[r2SCAN+rVV10] GeBi2S2Te2 in R3m, no. 160: unit cell dimension a = 4.122 Å, lattice parameter c = 40.31 Å
[r2SCAN] Y4MnRe5Ni2Si8 in I-42m, no. 121: atomic volume = 16.4 Å^3/atom
[HSE03] NiF3, film, in (11-20) orientation,, about 10 Å thick, with Br for the outermost F: largest local magnetic moment (spin contribution) = 1.713 Bohr magnetons
[HISS] TiS3 in Cmcm, no. 63, isolated sheet, 1 layer: calculated bandgap energy = 1.47 eV [experiment: bulk TiS3 (P21/m): band gap = 1.0 eV]